Computed values

crystal, symmetry, method, remark, volume [Å³/atom], expt.
CsBa2SnS4Cl, P21/c, vdW-DF3-opt2, -, 30.4, "volume 30.44 Å³/atom (153 K, diffraction)"
HgCs2Cl4, Pnma, rVV10, -, 34.7, volume 35.38 Å³/atom (diffraction)
skutterudite RhAs3, -, DFT (PBE), -, 19.6, volume 18.86 Å³/atom (diffraction)
SrHI3O9, P21/c, r2SCAN meta-GGA, -, 15.0, -
AuSe, C2/m, BLYP, it relaxed far from the starting structure, 67.6, volume 23.02 Å³/atom (diffraction)
TaTlS3, Pnma, r²SCAN-L, -, 23.9, volume 22.97 Å³/atom (diffraction)
Tl-2212 (Cu2CaBa2Tl2O8), -, revTPSS, -, 14.7, volume 14.52 Å³/atom (diffraction)
layered perovskite Sr2RuO4, I4/mmm, rVV10, -, 14.1, volume 13.75 Å³/atom (diffraction)
C14 Os2Sc, -, MS2, -, 16.3, -
AlB2-type MgB2, -, "PET-OMat (a learned potential that was trained on PBE), at its own relaxed structure and not DFT's", -, 9.6, volume 9.68 Å³/atom (diffraction)
Zn2MoO4(TeO3), P21, PBE+U, -, 15.1, "volume 14.14 Å³/atom (293 K, diffraction)"
B2 IrSc, -, DFT (PBEsol), -, 16.2, volume 16.48 Å³/atom (diffraction)